According to PBE, Ba2TiSnO6 (space group Pmm2, #25) (biaxially strained by -1.5% in the (001) plane) has a lattice constant a of 4.036 Å, a cell length b of 8.018 Å, a unit cell dimension c of 4.239 Å, a density of 6.502 g/cm³, a mean nearest-neighbor separation of 2.133 Å and a shortest Ti nearest-neighbour distance of 1.815 Å. At the r2SCAN level, Ga2AlN2P (space group P3m1) shows an atomic volume of 13.7 Å³ per atom. At the PBEsol level, CsInCl4 (space group P42/nmc, #137) (in the unit cell of CsScCl4) shows a calculated lowest direct band-gap energy E_dir of 3.738 eV. At the HSEsol level, SnS2 (space group Fd-3m, #227) (uniaxially strained by +2% along [110], zero transverse strain) shows a calculated lowest direct band-gap energy E_dir of 2.028 eV. Experimentally, unstrained SnS2 (CdI2 type, P-3m1) has a smallest direct gap of 2.88 eV (single crystal, forbidden direct transitions, optical absorption). According to r2SCAN+D3(BJ), SnF2Br2 (space group Cmmm, #65) (ε_biax = +2.4% in the (010) plane, all other strains zero) has a m_e* of 0.44 m_0. According to PBE, AgCuAl4 (space group P4/mmm) has a lattice constant a of 4.149 Å, a unit cell dimension c of 6.263 Å, a density of 4.303 g/cm³ and a mean nearest-neighbor separation of 2.545 Å. According to SevenNet-0 (machine-learned potential), IrNi3Si4 (space group Pm, #6) (remark: without LO-TO splitting) has a maximum zone-center phonon frequency (no LO-TO splitting) of 396 1/cm. At the HSE06 level, ordered InP0.5As0.5 (space group P-4m2, #115) shows a calculated lowest direct band-gap energy E_dir of 0.443 eV. According to RPBE, Hg2GeSe4 (space group I-4) has a formation energy per atom of -0.32 eV per atom. According to PBE, BaAu2ZrSe4 (space group Imm2, #44) has a formation energy per atom of -0.79 eV per atom. At the PBE+D3(BJ) level, SnZnO2 (space group P4mm, #99) (remark: doubtful) shows a m_e* of 0.32 m_0. At the SevenNet-l3i5 (machine-learned potential) level, SrZn2Sb2 (space group P-3m1, #164) shows an atomic volume of 28.0 Å³ per atom. When SrZn2Sb2 (P-3m1) is measured, the volume is 27.06 Å³/atom (diffraction).